Computed values

Measurements on unstrained BaTiO3 (P4mm) find a smallest direct gap of 3.05 eV (298 K, optical absorption).
Task: estimate the DFT (PBE) result for BaTiO3 (C2221) (+2.4% biaxial strain in the (001) plane, other dimensions held).
Answer: calculated smallest direct gap 2.098 eV

Task: estimate the DFT (PBEsol) result for RhNiAl2 (P4/mmm) (-3.6% biaxial strain in the (001) plane).
Answer: strain normal to the (001) plane 5.719 %

Experiment gives SiO2 (P41212) a highest zone-centre phonon of 1196 cm⁻¹ (powder, infrared spectroscopy).
Q: What does DFT (PBEsol) give for alpha-cristobalite SiO2 (P41212) (remark: without LO-TO splitting)?
A: The highest zone-center phonon frequency is 1185 cm-1.

Task: estimate the LDA (VWN) result for FeCo2Pt (Pmm2) (+2.4% uniaxial strain along [010]).
Answer: calculated band gap 0.0 eV

Task: estimate the DFT (PBEsol) result for PbCaTi2O6 (P4/mmm) (at 8 GPa).
Answer: volume 11 Å³/atom

Q: What does DFT-LDA give for Co2ZnSn (P4/mmm) (no spin) (remark: doubtful: it includes the strain energy of another functional's geometry)?
A: The energy relative to the ferromagnetic start is -0.45 meV per Co atom.

Task: estimate the PBE+D3(BJ) result for Al4TeSeS2 (P3m1).
Answer: calculated band gap 0.4 eV

Task: estimate the DFT (PBE) result for TiW2MoS8 (P3m1) (remark: doubtful: it includes the strain energy of another functional's geometry).
Answer: formation energy -0.9 eV/atom

Task: estimate the PBE+U result for NiPtF6 (R-3) (+1.5% biaxial strain in the (0001) plane).
Answer: largest spin moment on one atom 1.851 μB

Task: estimate the GLLB-SC result for Ge3SSeTe (Cm).
Answer: mean electron effective mass 0.21 m_e

Task: estimate the DFT-LDA result for RuSi2 (Fm-3m).
Answer: density of states within about 0.2 eV of the Fermi level 0.725 states/eV per atom and mean Fermi velocity 5.771 10⁵ m/s

Task: estimate the HSE06@PBE result for HfSiO4 (R-3m) (+1.5% biaxial strain in the (0001) plane, other dimensions held).
Answer: calculated smallest direct gap 6.301 eV

In experiments on unstrained KSrCO3F (P-6m2), the optical gap is 6.36 eV (single crystal, UV transmission cut-off wavelength).
Q: What does HSE06@PBE give for KSrCO3F (P-6m2) (+4.5% uniaxial strain along [0001], other dimensions held)?
A: The calculated smallest direct gap is 5.813 eV.

Task: estimate the MACE-MPA-0 (machine-learned potential) result for ordered Mg0.2Zn0.8O (I-4m2).
Answer: bulk modulus 127 GPa

Q: What does revPBE give for W6PtAg (Pm-3)?
A: The density of states within about 0.2 eV of the Fermi level is 0.842 states/eV per atom.

Q: What does DFT (PBE) give for CSi3 (P3m1)?
A: The volume is 15 Å³/atom.

Q: What does PBE0 give for K2In2IClBr2 (P4mm)?
A: The calculated smallest direct gap is 3.824 eV.

Task: estimate the revTPSS result for LaYLu2O6 (Pm) (+1% uniaxial strain along [100]).
Answer: hole mass (harmonic mean over directions) 0.975 m_e, energy relative to the unstrained cell -1.964 meV/atom and uniaxial stress, positive in tension 1.247 GPa

Experimentally, AuTeI (P21/c) has an optical gap of 0.9 eV (approximate value, spectral reflectance).
Task: estimate the revPBE+D3(BJ) result for AuTeI (P21/c).
Answer: calculated band gap 0.8 eV

Q: What does rSCAN give for Li2TaNbO6 (C2) (+2% uniaxial strain along [001])?
A: The calculated smallest direct gap is 4.344 eV.

Experimentally, unstrained TiO2 (phase not stated) has a band gap of 3.0 eV (298 K).
Task: estimate the HSE06+D3(BJ)-ATM result for TiO2 (P21/c) (on the lattice of HfO2).
Answer: calculated band gap 3.9 eV

Experiment gives LiTaO3 (R3c) at ambient pressure a smallest direct gap of 4.9 eV (298 K).
Q: What does AM05 give for paraelectric LiTaO3 (at 12 GPa)?
A: The calculated smallest direct gap is 3.384 eV.

As measured, AlN (F-43m) has a smallest direct gap of 5.93 eV (film, spectroscopic ellipsometry).
Q: What does WC give for zinc-blende AlN?
A: The calculated smallest direct gap is 4.077 eV.

Task: estimate the DFT (PBEsol) result for ordered Ga0.25Al0.75N (P1) (Cm order with 42% unlike pairs).
Answer: energy relative to the Pm order 0.391 meV/atom

Task: estimate the PBE+D3(BJ) result for PbTiCSn (Pmm2) (at 2 GPa).
Answer: volume 21 Å³/atom

Task: estimate the PBE+U result for Rb6Ir3CoO12 (R-3).
Answer: formation energy -1.5 eV/atom

Task: estimate the DFT (PBEsol) result for ordered Zr0.25Ti0.75O2 (C222) (-2.4% biaxial strain in the (100) plane).
Answer: lattice constant a 5.555 Å, lattice constant b 9.656 Å, lattice constant c 5.284 Å, density 4.252 g/cm³, mean distance to the nearest neighbour 1.935 Å and shortest distance from O to its first shell of neighbours 1.904 Å

Task: estimate the ADP (force field) result for ZrNb5 (P2/m) (-0.75% uniaxial strain along [010]).
Answer: volume 18 Å³/atom

Task: estimate the DFT (PBEsol) result for ordered Ge0.5Sn0.5C (R3m).
Answer: formation energy 0.7 eV/atom

Q: What does DFT-LDA give for Sn3S5Se (P3m1) (+1.5% biaxial strain in the (0001) plane, other dimensions held)?
A: The calculated band gap is 0.8 eV.

Task: estimate the AM05 result for 6H-SiC.
Answer: energy relative to the P3m1 structure -0.16 meV/atom

Q: What does DFT (PBEsol) give for RuTiS4 (Cmmm) (at 2.5 GPa)?
A: The longest distance from Ru to its first shell of neighbours is 2.329 Å and the change in volume is -2.024 %.